With PBEsol, we obtain for Na$_2$Cu$_2$WO$_6$ (space group C2/m) a mean distance from the W site to its 6 nearest neighbours of 1.937 Å. With LDA, we obtain for YCd4PO4 (space group P4/mmm) (+2.4% biaxial strain in the (001) plane, other dimensions held) an energy relative to the unstrained cell of 14.86 meV/atom and a mean in-plane stress, positive in tension of 6.023 GPa. With r2SCAN, we obtain for Cd2HgS3 (space group I-4m2) (+2% biaxial strain in the (001) plane, other dimensions held) (remark: without LO-TO splitting) a highest zone-center phonon frequency of 265 cm⁻¹. Calculations on Sc3AlN4 (space group P4/mmm) with PBE yield a lowest optical phonon at the zone centre (negative if imaginary) of -65.69 cm⁻¹. Calculations on SnSi$_5$Ge$_6$ (space group Pmm2) (uniaxial strain ε = -1.5% along [010]) with GFN1-xTB (tight binding) yield a volume of 23.6 Å³ per atom. Calculations on IrCu$_2$ (space group P-3m1) (ε$_{biax}$ = -1.5% in the (0001) plane) with PBEsol yield a density of states within about 0.2 eV of the Fermi level of 0.620 states/eV per atom and an energy relative to the unstrained cell of 10.53 meV/atom. With PBEsol, we obtain for InCo (space group Pm-3m) a net magnetic moment of 0.17 μB per atom. Calculations on ordered Sr$_{0.5}$Ca$_{0.5}$ZrO$_3$ (space group P4/mmm) with PBE (remark: doubtful) yield a hole mass (harmonic mean over directions) of 1.303 m_e. Calculations on Al$_2$SiGeO$_7$ (space group Cm) with MACE-MPA-0+D3(BJ) (machine-learned potential) (remark: without LO-TO splitting) yield a highest zone-center phonon frequency of 1098 cm⁻¹. Calculations on CoNi$_3$Si$_4$ (space group Pm) (ε$_{biax}$ = +1.5% in the (010) plane) with GFN1-xTB (tight binding) yield a volume of 13.4 Å³ per atom. With vdW-DF-cx, we obtain for ZnTlGaO$_4$ (space group R3m) (uniaxial strain ε = -2% along [11-20]) a calculated smallest direct gap of 0.331 eV. Calculations on Ti$_2$CdPb (space group Pmmm) with r²SCAN+rVV10 yield a lowest optical phonon at the zone centre (negative if imaginary) of 72.02 cm⁻¹. Calculations on δ-HfN with vdW-DF-cx yield a density of states within about 0.2 eV of the Fermi level of 0.299 states/eV per atom, a mean Fermi velocity of 11.12 10⁵ m/s, a shear modulus (Hill average) of 159.2 GPa, a Young's modulus (Hill average) of 401.8 GPa, an elastic constant C11 of 609.0 GPa and an elastic constant C12 of 116.9 GPa. Experiment gives it a shear modulus of 174 GPa (rock salt), a Young's modulus of 420 GPa (ceramic, 298 K, 5% porosity), a C11 of 679 GPa (295 K, neutron scattering) and a C12 of 119 GPa (295 K, neutron scattering). With PBEsol, we obtain for InGaN2 (space group P-4m2) (+1% uniaxial strain along [110]) a mean transverse strain of -0.376 %. Calculations on LiZn2InTe4 (space group I-42m) (at 0.5 GPa) with PBE yield a lattice constant a of 6.266 Å, a lattice constant c of 12.65 Å, a density of 5.099 g/cm³, a mean distance to the nearest neighbour of 2.701 Å and a mean distance from the Te site to its 4 nearest neighbours of 2.724 Å. With AM05, we obtain for TaN (space group P-6m2) (using the MoN cell parameters) a density of states within about 0.2 eV of the Fermi level of 0.034 states/eV per atom. With PBEsol+D3(BJ), we obtain for HgZnAsI (space group P3m1) a lowest optical phonon at the zone centre (negative if imaginary) of 10.38 cm⁻¹. Calculations on TaNi3 (space group I4/mmm) (on the lattice of TaPd3) with LAK yield a density of states within about 0.2 eV of the Fermi level of 0.466 states/eV per atom, a mean Fermi velocity of 3.795 10⁵ m/s and a largest spin moment on one atom of 0.000 μB. Calculations on InB$_7$N$_8$ (space group Cmm2) (8 GPa) with LDA (remark: doubtful) yield a hole mass (harmonic mean over directions) of 0.705 m_e. With r2SCAN, we obtain for Ta3NbN4O4 (space group Cm) (-3% biaxial strain in the (100) plane) a volume of 13.1 Å³ per atom. With PBE+D3(BJ), we obtain for Ta2Mo2O11 (space group R-3m) (at 8 GPa) a calculated smallest direct gap of 2.893 eV. With PBE+D3(BJ), we obtain for TaHfSe4 (space group P-6m2) a density of 8.226 g/cm³, a mean distance to the nearest neighbour of 2.638 Å, a lattice constant a of 3.526 Å, a lattice constant c of 12.66 Å and a mean distance from the Hf site to its 6 nearest neighbours of 2.656 Å. With PBEsol, we obtain for MnFePtCo$_5$ (space group Pmmm) (uniaxial strain ε = -3.6% along [001]) a lattice constant a of 3.580 Å, a lattice constant b of 5.065 Å, a lattice constant c of 4.884 Å, a density of 11.26 g/cm³, a mean distance to the nearest neighbour of 2.409 Å and a shortest distance from Co to its first shell of neighbours of 2.377 Å. Calculations on BaPb (space group Cmcm) with revPBE yield a density of states within about 0.2 eV of the Fermi level of 0.363 states/eV per atom and a mean Fermi velocity of 4.759 10⁵ m/s. Calculations on hP12-WB2 (space group P63/mmc) (-0.8% biaxial strain in the (10-10) plane) with r2SCAN yield a density of states within about 0.4 eV of the Fermi level of 0.251 states/eV per atom, an energy relative to the unstrained cell of 3.043 meV/atom and a mean in-plane stress, positive in tension of -6.505 GPa. With r2SCAN, we obtain for Pb2ZrSnO6 (space group Cm) a volume of 14.2 Å³ per atom. With r2SCAN, we obtain for Fe3ReO6 (space group P21/c) a net magnetic moment of 1.10 μB per atom. With MS2, we obtain for ordered Sn$_{0.5}$Ge$_{0.5}$OS (space group Cmmm) (remark: doubtful) a density of states within about 0.2 eV of the Fermi level of 0.072 states/eV per atom. With r2SCAN, we obtain for MoNbSi2 (space group R-3m) a formation energy of 0.03 eV per atom. With LDA, we obtain for Ga$_3$Li (space group Pm-3m) ((111) plane strained biaxially by -2.4%, remaining dimensions unchanged) a calculated band gap of 0.00 eV. Calculations on a 2D sheet of ZrWS$_2$Se$_2$ with PBEsol (remark: doubtful) yield a density of states within about 0.2 eV of the Fermi level of 0.490 states/eV per atom. With PET-OMat-S (machine-learned potential), we obtain for Ru2Co3Si10 (space group I4/mmm) a shear modulus (Hill average) of 57.71 GPa, a Young's modulus (Hill average) of 155.1 GPa, an elastic constant C11 of 219.7 GPa, an elastic constant C12 of 118.5 GPa, an elastic constant C13 of 148.0 GPa and an elastic constant C33 of 225.2 GPa.